Simulation summary

Crystal	Space group	System	Method	Remark	Result	measured
Pt2Ni5Ga2	C2/m	(001) surface, 11.0 Å film	DFT (PBEsol)	-	work function 5.12 eV	-
wolframite-type MgMoO4	-	(110) surface, t_film = 10.9 Å	HSE06 hybrid DFT	-	calculated band gap 4.27 eV	bulk MgMoO4 (C2/m): band gap = 4.97 eV (single crystal, optical absorption edge)
Hf3Rh2NiGa3	P-62m	(10-10) surface, 12.3 Å film	PET-OMat-S (machine-learned potential)	-	surface energy 1.81 J/m²	-
Ti3Co5B2	No. 127	neutral cobalt on the boron site (Co_B), 40 atoms per supercell, pure elements as reference	r2SCAN meta-GGA	doubtful	formation energy 2.16 eV	-
CoNiCu6	No. 156	(11-20) surface, t_film = 3.7 Å	DFT (PBEsol)	-	density of states within about 0.2 eV of the Fermi level 0.653 states/eV per atom; spin polarisation near the Fermi level -49.50 %; largest spin moment on one atom 1.904 μB	-
ordered Ta0.8Nb0.2Mo	No. 123	(110) surface, t_film = 9.0 Å	r2SCAN meta-GGA	-	surface energy 2.84 J/m²	-
Ni5Ga2Sb	No. 139	neutral antimony on the gallium site (Sb_Ga), 32-atom host supercell	r²SCAN+SOC	-	density of states within about 0.4 eV of the Fermi level 0.509 states/eV per atom	-
Ti5Te4	I4/m	Mn substituting for Ti (12-fold site), 10% Mn	N12	doubtful	net spin moment of the cell 1.54 μB	-
CrCo4Ga3	No. 123	gallium-site tin (Sn_Ga) (14-fold site), x_Sn = 8.33%	DFT (PBEsol)	doubtful: the average over energy may be far from the value at the Fermi level itself, and can even change the other way	spin polarisation near the Fermi level 40.42 %	-
ZrCuGe	No. 62	-	HSE06 hybrid DFT	-	density of states within about 0.4 eV of the Fermi level 0.324 states/eV per atom	-
MgCd2SSe2	P3m1	(11-20) surface, 7.8 Å film	r2SCAN meta-GGA	-	ionization energy 5.95 eV	-
Nb2Mo2AlC3	P63/mmc	-	r2SCAN meta-GGA	-	lattice constant a 3.120 Å; lattice constant c 23.67 Å	-
ordered Sn0.125Si0.875	No. 10	silicon-site aluminum (Al_Si) (site 5 of 7), substituted fraction x = 1/28	vdW-DF-cx	-	calculated gap between filled and empty levels 0.000 eV	-
MoCu	No. 123	(101) surface, t_film = 8.7 Å	SCAN+rVV10	-	work function 5.07 eV	-
Hg3As2Cl2	No. 2	neutral vacant chlorine site (Va_Cl), 35-atom host supercell	DD-r²SCANH	doubtful	calculated widest gap near the Fermi level 1.226 eV	-
BeZnCd2SeTe3	No. 8	-	r2SCAN meta-GGA	-	bulk modulus 48 GPa	-